DFT results

rev-vdW-DF2 gives orthorhombic PTe (Cmcm) a near-Fermi-level density of states (DOS, window half-width ≈ 0.2 eV) of 0.488 states/eV per atom.
MS-B86bl gives cubic TaRuPt4 (F-43m) (remark: doubtful) a near-Fermi-level density of states (DOS, window half-width ≈ 0.2 eV) of 0.588 states/eV per atom.
DFT-PBEsol predicts that tetragonal Fe7Pb (I4/mmm) has a near-Fermi-level density of states (DOS, window half-width ≈ 0.2 eV) of 0.753 states/eV per atom, a spin polarisation near the Fermi level of -23.16 %, a largest on-site spin moment of 2.480 μB, a magnetocrystalline anisotropy per atom (positive favours an easy axis over an easy plane) of -0.024 meV per atom, a volumetric magnetocrystalline anisotropy Kmc (positive for easy axis, negative for easy plane) of -0.307 MJ/m³ and an element-resolved orbital moment for the most magnetic element of 0.057 μB.
WC predicts that TaCoIr (P63/mmc) has a near-Fermi-level density of states (DOS, window half-width ≈ 0.2 eV) of 0.726 states/eV per atom.
WC predicts that NbW2Mo4 (I4mm) has a near-Fermi-level density of states (DOS, window half-width ≈ 0.2 eV) of 0.470 states/eV per atom.
r2SCAN-L gives orthorhombic Ag3In2 (Fddd) a near-Fermi-level density of states (DOS, window half-width ≈ 0.2 eV) of 0.325 states/eV per atom.
DFT-r2SCAN gives hexagonal TiCu2Al (P6_3/mmc) a near-Fermi-level density of states (DOS, window half-width ≈ 0.2 eV) of 0.401 states/eV per atom.
SCAN+rVV10 predicts that Ni2Cu3 (Immm) (+1% biaxial strain in the (100) plane) has a near-Fermi-level density of states (DOS, window half-width ≈ 0.2 eV) of 0.862 states/eV per atom and a largest on-site spin moment of 0.445 μB.
HSEsol gives trigonal Ta3TiC2Ge2 (P3m1) a near-Fermi-level density of states (DOS, window half-width ≈ 0.2 eV) of 0.371 states/eV per atom.
DFT-PBEsol predicts that orthorhombic Nb4Co3Ni (Amm2) has a near-Fermi-level density of states (DOS, window half-width ≈ 0.2 eV) of 1.017 states/eV per atom.
HSE12s gives trigonal Hf2SnSe3Te3 (P3m1) (remark: doubtful: the average over energy may be far from the value at the Fermi level itself, and can even change the other way) a near-Fermi-level density of states (DOS, window half-width ≈ 0.2 eV) of 0.115 states/eV per atom.
DFT-PBEsol predicts that NiRu6Al (P4/mmm) has a near-Fermi-level density of states (DOS, window half-width ≈ 0.2 eV) of 1.252 states/eV per atom, a VRH shear modulus G of 125.3 GPa, a Young's modulus E in the Hill approximation of 328.5 GPa, an elastic modulus C11 of 404.7 GPa, an elastic modulus C12 of 239.3 GPa and an elastic modulus C13 of 226.8 GPa.
DFT (LDA) gives tetragonal Fe2PtAlC (P4/mmm) (on the lattice of Fe2NiAlC) a near-Fermi-level density of states (DOS, window half-width ≈ 0.2 eV) of 0.686 states/eV per atom and a largest on-site spin moment of 0.000 μB.
DFT-PBEsol gives WNi8 (I4/mmm) (+2.4% uniaxial strain along [100]) a near-Fermi-level density of states (DOS, window half-width ≈ 0.2 eV) of 1.209 states/eV per atom, a strain energy of 5.053 meV per atom and a uniaxial stress (tension positive) of 5.877 GPa.
DFT-HSE06 gives cubic Mn3Ge (Pm-3m) (spins parallel) a near-Fermi-level density of states (DOS, window half-width ≈ 0.2 eV) of 0.338 states/eV per atom, a spin polarisation near the Fermi level of -44.19 % and a largest on-site spin moment of 3.256 μB. Measurements on Mn3Ge (P63/mmc) find an ordered moment of 2.5 μB (for Mn, roughly, at 100 K, by neutron diffraction, on a powder).
DFT (LDA) gives orthorhombic Sr2Rh2Pt (Immm) a near-Fermi-level density of states (DOS, window half-width ≈ 0.2 eV) of 0.780 states/eV per atom.